We ran DFT-r2SCAN on RuIrO4 [Pmn21] and found that its density of states within about 0.4 eV of the Fermi level is 0.478 states/eV per atom.

We ran DFT (LDA) on LaSc₃Co₄Ge₂Si₂ [No. 107] (-1% (001) biaxial strain) and found that its density of states within about 0.4 eV of the Fermi level is 0.747 states/eV per atom.

When rock salt zirconium nitride is calculated with BEEF-vdW, the density of states within about 0.4 eV of the Fermi level is 0.336 states/eV per atom, the shear modulus (Hill average) is 147.9 GPa, the Young's modulus (Hill average) is 369.1 GPa, the elastic constant C11 is 438.2 GPa, the elastic constant C12 is 196.0 GPa and the elastic constant C13 is 100.2 GPa. In the lab, it shows a shear modulus of 157 GPa (cubic rocksalt), a Young's modulus of 500 GPa (cubic), a C11 of 471 GPa (rock salt) and a C12 of 88 GPa (rock salt).

When Al₃B₅N₅As₃ [No. 156] is calculated with DFT-r2SCAN, the density of states within about 0.4 eV of the Fermi level is 0.073 states/eV per atom.

We ran DFT-PBEsol on PbTa7O9 [P4/mmm] and found that its density of states within about 0.4 eV of the Fermi level is 0.249 states/eV per atom, its shear modulus (Hill average) is 122.7 GPa, its Young's modulus (Hill average) is 313.5 GPa, its elastic constant C11 is 539.0 GPa, its elastic constant C12 is 110.8 GPa and its elastic constant C13 is 114.2 GPa.

We ran DFT-r2SCAN on Zr₄HfTaMo₂C₈ [No. 12] and found that its density of states within about 0.4 eV of the Fermi level is 0.327 states/eV per atom.

When RhGa₂O₆ [No. 58] is calculated with TM, the density of states within about 0.4 eV of the Fermi level is 0.556 states/eV per atom.

We ran DFT-PBEsol on YFe4Cu3O12 [Im-3] (spins tetrahedral) and found that its density of states within about 0.4 eV of the Fermi level is 0.639 states/eV per atom, its largest spin moment on one atom is 1.398 μB and its energy relative to the parallel start is 33.53 meV per Fe atom.

When cementite-type nickel carbide is calculated with DFT-r2SCAN, the density of states within about 0.4 eV of the Fermi level is 0.639 states/eV per atom and the energy relative to the R-3c structure is 31.09 meV/atom.

We ran vdW-DF2 on NbTe₂ (niobium ditelluride) [No. 194] (+2% (0001) biaxial strain) and found that its density of states within about 0.4 eV of the Fermi level is 0.711 states/eV per atom.

When FePdCu₂ [No. 119] (uud state) is calculated with DFT-PBEsol, the density of states within about 0.4 eV of the Fermi level is 0.826 states/eV per atom, the spin polarisation near the Fermi level is -19.85 %, the largest spin moment on one atom is 2.930 μB and the energy relative to the parallel start is 62.15 meV per Fe atom.

When V₂Co₄PtGeSi₄ [No. 107] is calculated with MS1, the density of states within about 0.4 eV of the Fermi level is 0.380 states/eV per atom, the spin polarisation near the Fermi level is 21.74 % and the largest spin moment on one atom is 0.736 μB.

When MnN (manganese mononitride) [No. 139] is calculated with WC, the density of states within about 0.4 eV of the Fermi level is 0.552 states/eV per atom and the largest spin moment on one atom is 2.820 μB. Experimentally, MnN (θ, tetragonally distorted rocksalt, I4/mmm) has an ordered moment of 3.3 μB (for Mn, 298 K, neutron powder diffraction).

We ran PBEsol+SOC on CoAl₂SO₈ [No. 65] and found that its density of states within about 0.4 eV of the Fermi level is 0.245 states/eV per atom, its largest spin moment on one atom is 0.652 μB and its largest orbital moment on one atom, in size is 0.004 μB.

When HfCoGe [Pnma] is calculated with BLYP (remark: doubtful: the average over energy may be far from the value at the Fermi level itself, and can even change the other way), the density of states within about 0.4 eV of the Fermi level is 0.697 states/eV per atom.

We ran optB88-vdW on MnSnSb₂O₈ [No. 65] (remark: not the ground state) and found that its density of states within about 0.4 eV of the Fermi level is 0.170 states/eV per atom, its spin polarisation near the Fermi level is 80.17 % and its largest spin moment on one atom is 4.285 μB.

We ran optB88-vdW+SOC on UPd₂Si₂ [No. 139] and found that its density of states within about 0.4 eV of the Fermi level is 1.381 states/eV per atom, its largest spin moment on one atom is 1.661 μB and its largest orbital moment on one atom, in size is 2.375 μB. In experiments on it, the ordered moment is 2.2 μB (for U, give or take 0.1, at 5 K, by neutron diffraction, on a single crystal).

When PdPtBi2O8 [P2/m] is calculated with optPBE-vdW, the density of states within about 0.4 eV of the Fermi level is 0.388 states/eV per atom.

When HfZrTa4Mo2C6 [Pm] (+1.5% biaxial strain in the (010) plane) is calculated with DFT-r2SCAN, the density of states within about 0.4 eV of the Fermi level is 0.269 states/eV per atom, the energy relative to the unstrained cell is 9.868 meV/atom and the mean in-plane stress, positive in tension is 8.252 GPa.

We ran DFT-r2SCAN on Ta2MoSi5C8 [R3m] and found that its density of states within about 0.4 eV of the Fermi level is 0.310 states/eV per atom.

We ran DFT-PBEsol on CrMoP₂ [No. 187] (P-6m2 atomic arrangement with 6% mixed pairs) and found that its density of states within about 0.4 eV of the Fermi level is 0.527 states/eV per atom and its energy relative to the P-6m2 order with 12% unlike pairs is 3.350 meV/atom.

We ran optB88-vdW on Ti₄CoCu₈Al₃ [No. 123] and found that its density of states within about 0.4 eV of the Fermi level is 0.758 states/eV per atom, its spin polarisation near the Fermi level is -10.10 % and its largest spin moment on one atom is 1.265 μB.

When Cu2HgPbS3Se [P1] (P1 order with 67% unlike pairs) is calculated with DFT-PBEsol, the density of states within about 0.4 eV of the Fermi level is 0.422 states/eV per atom and the energy relative to the Cm order is -8.617 meV/atom.

When TaNbWMo [No. 216] is calculated with rev-vdW-DF2, the density of states within about 0.4 eV of the Fermi level is 0.731 states/eV per atom.

When PuCo₂Si₂ [No. 69] (+2.25% [100] uniaxial strain) is calculated with DFT-r2SCAN, the density of states within about 0.4 eV of the Fermi level is 0.759 states/eV per atom, the spin polarisation near the Fermi level is -3.68 % and the largest spin moment on one atom is 4.971 μB.

When Ti₃VO₈ [No. 21] (-2.25% (100) biaxial strain) is calculated with DFT-PBEsol, the density of states within about 0.4 eV of the Fermi level is 0.327 states/eV per atom, the spin polarisation near the Fermi level is 77.53 %, the largest spin moment on one atom is 0.817 μB, the energy relative to the unstrained cell is 7.955 meV/atom and the mean in-plane stress, positive in tension is -4.850 GPa.

When Mg₂FePN₄ [No. 42] is calculated with optB86b-vdW, the density of states within about 0.4 eV of the Fermi level is 0.315 states/eV per atom and the largest spin moment on one atom is 3.384 μB.

We ran DFT-PBEsol on AuCu₂GeTe₄ [No. 42] and found that its density of states within about 0.4 eV of the Fermi level is 0.423 states/eV per atom.

We ran TM on In₃Al₃P₅Sb [No. 156] and found that its density of states within about 0.4 eV of the Fermi level is 0.086 states/eV per atom.

We ran DFT-r2SCAN on Mn₅Si₃ [No. 193] ((0001) biaxial strain, ε_∥ = +1%, ε_⊥ = 0) (remark: doubtful: the average over energy may be far from the value at the Fermi level itself, and can even change the other way) and found that its density of states within about 0.4 eV of the Fermi level is 0.958 states/eV per atom.

We ran vdW-DF2 on Mn₂Pd₃Al [No. 99] (ferromagnetically ordered) and found that its density of states within about 0.4 eV of the Fermi level is 0.521 states/eV per atom, its spin polarisation near the Fermi level is -20.67 % and its largest spin moment on one atom is 3.893 μB.

When Pt₅Al₆ [No. 71] is calculated with BEEF-vdW, the density of states within about 0.4 eV of the Fermi level is 0.315 states/eV per atom.